First-principles data

Crystal, Space group, Case, measured, Functional, Remark, Highest phonon wavenumber at q = 0 (without LO–TO splitting) [cm^-1]
Ru2AuAl3, P4/mmm, -, -, DFT-PBEsol, without LO-TO splitting, 419
Mg3Zr4Al, P4/mmm, -, -, hybrid DFT (HSE06), without LO-TO splitting, 275
Sc2MnFeAu8, I4/mmm, -, -, DFT (r2SCAN), without LO-TO splitting, 249
Zn3N2, No. 12, -, -, hybrid DFT (HSE06), without LO-TO splitting, 614
HgCu2SiS4, No. 7, [001]–[010] shear strain: +4.5%, -, CHGNet 0.3.0 (machine-learned potential), without LO-TO splitting, 379
FeW5, No. 123, -, -, HSE12s, without LO-TO splitting, 279
WNiO4, No. 13, biaxially strained by +1.5% in the (100) plane, "unstrained WNiO4 (P2/c): highest zone-centre phonon 887 cm⁻¹ (powder, Raman scattering)", hybrid DFT (HSE06), not the ground state; without LO-TO splitting, 909
InNiPdSc, No. 216, -, -, DFT-PBEsol, without LO-TO splitting, 227
PtIrW2, No. 65, -, -, DFT-PBEsol, without LO-TO splitting, 199
NiPd2In3, P-3m1, -, -, hybrid DFT (HSE06), without LO-TO splitting, 172
Ti2SiGeO8, I-4m2, on the lattice of Hf2SiGeO8, -, hybrid DFT (HSE06), without LO-TO splitting, 895
AuAg3TeSe, No. 146, "+1.6% biaxial strain parallel to (0001), zero out-of-plane strain", -, PET-MAD-S 1.6 (machine-learned potential), without LO-TO splitting, 195